{"compound": "CoNi (001) surface", "space_group": "C2/m", "system": "t_film = 11.3 Å", "method": "r2SCAN", "WF [eV]": 4.82}
{"compound": "germanium oxide (GeO2)", "space_group": "Pna21", "system": "(010) slab, t_film = 10.8 Å", "method": "PBEsol", "computed VBM–CBM gap [eV]": 2.20, "experimental value": "bulk GeO2 (rutile, P42/mnm): band gap 4.68 eV"}
{"compound": "Sc2Au3Ag (110) surface", "space_group": "P4mm", "system": "t_film = 9.9 Å", "method": "HSE06", "density of states N(E) averaged over approximately E_F ± 0.2 eV [states/eV per atom]": 0.438}
{"compound": "TiNbMo4 (100) surface", "space_group": "Cmmm", "system": "t_film = 8.9 Å", "method": "r2SCAN+SOC", "density of states N(E) averaged over approximately E_F ± 0.2 eV [states/eV per atom]": 0.831}
{"compound": "IrAl3", "space_group": "P63/mmc", "system": "tin at the iridium position, doped with 25% tin", "method": "r2SCAN", "density of states N(E) averaged over approximately E_F ± 0.4 eV [states/eV per atom]": 0.187}
{"compound": "Zn4Al3 (0001) surface", "space_group": "P63/m", "system": "t_film = 11.5 Å", "method": "HSEsol", "remark": "doubtful: it includes the strain energy of another functional's geometry", "surface energy γ [J/m²]": 0.67}
{"compound": "Ca2Pt3NiGe4", "space_group": "P-4m2", "system": "neutral germanium vacancy (site 2 of 3), supercell of 30 atoms", "method": "r2SCAN", "avg. 1NN radial relaxation around the defect (+ outward, − inward) [Å]": 0.036, "maximum host-atom displacement [Å]": 0.095}
{"compound": "CdInAsS", "space_group": "R3m", "method": "PET-MAD-S 1.6+D3(BJ) (machine-learned potential)", "modulus of rigidity (Hill average) [GPa]": 19.74, "VRH Young's modulus [GPa]": 53.28, "C11 [GPa]": 91.02, "C12 [GPa]": 44.89, "C13 [GPa]": 40.11, "C33 [GPa]": 98.04}
{"compound": "ZnGa8Al2", "space_group": "P4/mmm", "method": "HSE06", "density of states N(E) averaged over approximately E_F ± 0.4 eV [states/eV per atom]": 0.332}
{"compound": "Y2Pd2Cu3", "space_group": "C2/m", "method": "PET-OMat-S (machine-learned potential)", "ΔH_f [eV/atom]": -0.52}
{"compound": "Mn3SnC", "space_group": "Cmcm", "method": "PBEsol", "magnetic moment per atom [μ_B/atom]": 1.31, "experimental value": "Mn3SnC (cubic antiperovskite, Pm-3m): saturation moment per atom 0.234 μB (powder, 5 K, SQUID magnetization)"}
{"compound": "HfNb2WN4 (11-20) surface", "space_group": "P-6m2", "system": "t_film = 5.9 Å", "method": "r2SCAN+SOC", "WF [eV]": 3.95}
{"compound": "Mg2HgZnS4", "space_group": "I-42m", "method": "PBEsol", "C44 [GPa]": 28.85, "Poisson's ratio (Voigt–Reuss–Hill average)": 0.354, "longitudinal acoustic velocity (polycrystalline average) [km s⁻¹]": 4.686, "aggregate shear-wave velocity V_S [km s⁻¹]": 2.230, "θ_D^el [K]": 265.4}
{"compound": "MgNi4Ga3 (10-10) surface", "space_group": "R-3m", "system": "t_film = 5.9 Å", "method": "r2SCAN", "WF [eV]": 4.17}
{"compound": "MgCdS2", "space_group": "Pmc21", "system": "neutral magnesium-on-cadmium antisite, 32-site supercell, all Δμ = 0 relative to the elemental phases", "method": "HSE06", "E_f [eV]": -1.57}
{"compound": "Hf4ZnSnN2", "space_group": "P-6m2", "system": "oxygen at the nitrogen position, site fraction 1/8", "method": "BLYP", "density of states N(E) averaged over approximately E_F ± 0.4 eV [states/eV per atom]": 0.369}